Computed values

Within r2SCAN+SOC, In5NP2As2 (R3m) (-2.4% biaxial strain in the (0001) plane, other dimensions held) is found to have an energy relative to the unstrained structure of 15.05 meV per atom and a mean in-plane normal stress in the tension-positive convention of -4.285 GPa. monoclinic Ag2CO3 (at 4 gigapascals) was studied in r²SCAN, where its volume per atom equals 11.7 A^3/atom. When Ag2CO3 (P21/m) at ambient pressure is measured, the volume is 12.57 Å³/atom (diffraction). MnAg8 (I4/mmm, No. 139) was studied in GGA-PBEsol (remark: not the ground state), where its E_f equals 0.09 eV/atom. HfTi2Au (P4/mmm, No. 123) was studied in PET-OMat-S (machine-learned potential), where its modulus of rigidity (Hill average) equals 44.91 GPa, its Young's modulus (Voigt–Reuss–Hill average) equals 119.4 GPa, its elastic stiffness coefficient c11 equals 190.4 GPa, its elastic stiffness coefficient c12 equals 69.65 GPa, its elastic stiffness coefficient c13 equals 108.5 GPa and its elastic stiffness coefficient c33 equals 115.5 GPa.